Relaxed structures from a DFT study of Zn on Si's site in GeSi (F-43m)

They can include metastable forms and reference structures, such as a clean host or a free molecule. Learned potentials proposed many of the starting structures, and made any amorphous part.

A periodic cell (Ge27Si26Zn, charge -2), relaxed in DD-RSH-CAM:
54
Lattice="-8.3202 0 8.3202 0 8.3202 8.3202 -8.3202 8.3202 0" pbc="T T T"
Ge -5.543 2.777 2.775
Ge -8.323 5.558 2.78
Ge -11.081 8.311 2.779
Ge -8.323 11.077 2.781
Si -6.901 6.953 4.148
Si -4.157 4.184 4.16
Si -9.711 9.739 4.165
Ge -2.77 2.774 5.542
Ge -5.565 5.558 5.538
Ge -8.324 8.311 5.534
Ge -8.31 2.765 5.574
Ge -13.857 8.312 5.56
Si -6.884 4.157 6.941
Si -9.695 6.924 6.941
Si -4.151 6.941 6.92
Si -12.467 9.741 6.923
Si -6.934 9.711 6.924
Si -9.708 12.501 6.93
Ge -11.065 2.765 8.326
Ge -8.31 5.514 8.326
Ge -13.858 5.56 8.314
Ge -16.611 8.327 8.348
Ge -11.102 8.311 8.313
Ge -5.543 8.318 8.317
Ge -13.851 11.077 8.312
Ge -8.319 11.097 8.317
Ge -11.087 13.878 8.335
Si -6.93 6.931 9.707
Si -12.487 6.952 9.736
Zn -15.254 9.749 9.698
Si -9.713 9.712 9.703
Si -4.151 9.711 9.71
Si -12.48 12.481 9.664
Si -6.931 12.497 9.706
Si -9.699 15.268 9.678
Si -9.697 4.158 9.751
Ge -11.097 5.558 11.074
Ge -13.896 8.337 11.059
Ge -8.32 8.318 11.095
Ge -11.114 11.089 11.091
Ge -13.867 13.837 11.088
Si -9.715 6.94 12.488
Si -12.498 9.669 12.46
Si -6.927 9.71 12.488
Si -15.293 12.481 12.473
Si -9.698 12.465 12.48
Si -12.484 15.245 12.475
Ge -13.868 11.089 13.842
Ge -11.093 8.35 13.864
Ge -16.622 13.875 13.871
Ge -11.09 13.85 13.869
Si -9.685 9.666 15.272
Si -12.48 12.465 15.26
Si -15.282 15.269 15.259

A periodic cell (Ge27Si26Zn, net moment 2 μB), relaxed in DD-RSH-CAM with forces of up to 0.12 eV/Å left:
54
Lattice="-8.3202 0 8.3202 0 8.3202 8.3202 -8.3202 8.3202 0" pbc="T T T"
Ge -0.06 2.818 2.821
Ge -8.308 5.561 2.778
Si -4.164 4.166 4.153
Si -6.907 6.947 4.157
Si -9.718 9.682 4.178
Ge -2.77 2.795 5.545
Ge -11.089 5.539 5.548
Ge -5.545 5.554 5.541
Ge -2.774 8.316 5.543
Ge -8.308 8.308 5.555
Ge -5.535 11.082 5.552
Si -6.934 4.162 6.918
Si -9.702 6.925 6.935
Si -4.16 6.935 6.933
Si -12.459 9.682 6.917
Si -6.93 9.709 6.937
Si -9.694 12.483 6.942
Ge -5.496 2.818 8.254
Ge -8.315 5.537 8.322
Ge -13.861 5.561 8.327
Ge -2.765 5.556 8.315
Ge -11.083 8.31 8.329
Ge -5.546 8.316 8.322
Ge -8.309 11.093 8.328
Ge -2.779 11.088 8.313
Si -9.718 4.162 9.701
Si -12.482 6.948 9.726
Si -6.931 6.929 9.706
Zn -15.248 9.703 9.709
Si -9.699 9.71 9.707
Si -4.162 9.71 9.705
Si -12.468 12.473 9.716
Si -6.93 12.495 9.708
Si -9.699 15.264 9.707
Ge -11.099 5.556 11.093
Ge -13.843 8.343 11.118
Ge -8.315 8.316 11.091
Ge -2.783 8.313 11.091
Ge -11.083 11.082 11.103
Ge -5.549 11.094 11.088
Ge -13.867 13.857 11.091
Si -9.704 6.936 12.477
Si -12.468 9.69 12.488
Si -6.932 9.711 12.475
Si -15.244 12.473 12.489
Si -9.7 12.488 12.475
Si -12.477 15.241 12.48
Ge -8.321 5.554 13.869
Ge -5.547 8.313 13.854
Ge -8.323 11.088 13.86
Si -9.724 9.701 15.233
Si -12.483 12.488 15.256
Si -15.254 15.263 15.256
Ge -8.36 8.334 16.592

A periodic cell (Ge27Si26Zn), relaxed in DD-RSH-CAM:
54
Lattice="-8.3202 0 8.3202 0 8.3202 8.3202 -8.3202 8.3202 0" pbc="T T T"
Ge -8.318 5.559 2.774
Ge -2.789 5.556 2.771
Si -6.895 6.932 4.144
Si -9.668 9.671 4.127
Si -4.165 4.144 4.152
Ge -2.773 2.773 5.544
Ge -11.089 5.542 5.547
Ge -5.545 5.556 5.529
Ge -8.294 8.309 5.541
Ge -8.323 13.877 5.563
Si -6.939 4.174 6.911
Si -9.711 6.942 6.926
Si -4.152 6.926 6.924
Si -6.925 9.705 6.933
Si -9.7 12.459 6.939
Si -12.511 9.67 6.967
Ge -8.307 0.024 8.323
Ge -5.519 2.895 8.295
Ge -13.864 5.559 8.318
Ge -8.325 5.558 8.312
Ge -11.097 8.31 8.343
Ge -5.541 8.312 8.318
Ge -8.308 11.085 8.329
Ge -11.072 13.878 8.315
Si -9.723 4.173 9.697
Si -12.493 6.933 9.739
Si -6.931 6.927 9.706
Zn -15.252 9.687 9.706
Si -9.704 9.705 9.712
Si -4.157 9.706 9.7
Si -12.455 12.496 9.716
Si -6.93 12.488 9.707
Si -9.692 15.251 9.673
Ge -8.337 2.894 11.119
Ge -13.874 8.346 11.088
Ge -8.32 8.311 11.096
Ge -2.764 8.313 11.071
Ge -11.097 11.079 11.103
Ge -5.552 11.085 11.085
Ge -13.856 13.88 11.101
Si -9.715 6.926 12.484
Si -12.483 9.666 12.476
Si -6.937 9.706 12.479
Si -15.243 12.497 12.505
Si -9.703 12.474 12.479
Si -12.469 15.261 12.487
Ge -11.092 8.34 13.866
Ge -5.566 8.311 13.871
Ge -13.855 11.08 13.862
Ge -8.327 11.08 13.873
Si -9.699 9.664 15.257
Si -12.478 12.474 15.254
Si -15.287 15.248 15.263
Ge -11.083 11.08 16.63
